We ran MACE-MPA-0 (machine-learned potential) on D022 titanium trialuminide (space group I4/mmm, No. 139) and found that its volume is 15.6 Å³/atom.

We ran DFT (PBEsol) on MnSe (space group P63/mmc) (+0.5% biaxial strain in the (10-10) plane) and found that its volume is 17.8 Å³/atom. When unstrained MnSe (P63mc) is measured, the volume is 24.70 Å³/atom (diffraction).

We ran PBE+D3(BJ) on Bi2Sb2Se3Te3 (space group Pm, No. 6) and found that its volume is 30.1 Å³/atom.

When Fe2PtB2 (space group Cmcm, No. 63) is calculated with DFT (PBE), the volume is 9.9 Å³/atom.

We ran PBE+D3(BJ) on MoWS3Te (space group P3m1, No. 156) and found that its volume is 18.8 Å³/atom.

When tetragonal strontium hafnium oxide (space group I4/mcm, No. 140) (+2.25% [100] uniaxial strain) is calculated with PET-OMat-S (machine-learned potential), the volume is 14.1 Å³/atom.

When 2H-SnS2 (space group P-3m1) is calculated with r2SCAN+rVV10, the volume is 22.9 Å³/atom.

When Ge2Sc2Te5 (space group Cm, No. 8) is calculated with DFT (PBE), the volume is 29.5 Å³/atom.

When CuAu-type LiBi (+2.4% [100] uniaxial strain) is calculated with MACE-MPA-0 (machine-learned potential), the volume is 24.3 Å³/atom.

When SnZnO2 (space group Pm, No. 6) is calculated with DFT-LDA, the volume is 14.4 Å³/atom.

When In3AsSb2 (space group P3m1, No. 156) (+0.5% equibiaxial strain in (0001)) is calculated with DFT (PBEsol), the volume is 32.7 Å³/atom.

We ran optB86b-vdW on Zn2PbSn (space group Pm, No. 6) (-2% equibiaxial strain in (001)) and found that its volume is 22.0 Å³/atom.

When GaN (space group Fmm2) is calculated with DFT-LDA, the volume is 12.9 Å³/atom. Experiment gives GaN (P63mc) a volume of 11.52 Å³/atom (diffraction).

When hcp Cd (space group P63/mmc) (-1% biaxial strain in the (0001) plane) is calculated with MACE-MPA-0 (machine-learned potential), the volume is 22.9 Å³/atom. In experiments on unstrained Cd (P63/mmc), the volume is 21.59 Å³/atom (diffraction).

We ran DFT (PBE) on IrNiGe2 (space group Pmn2_1, No. 31) (-0.5% equibiaxial strain in (001)) and found that its volume is 15.0 Å³/atom.

When CdHgSSe (space group P3m1, No. 156) is calculated with DFT (PBEsol), the volume is 26.8 Å³/atom.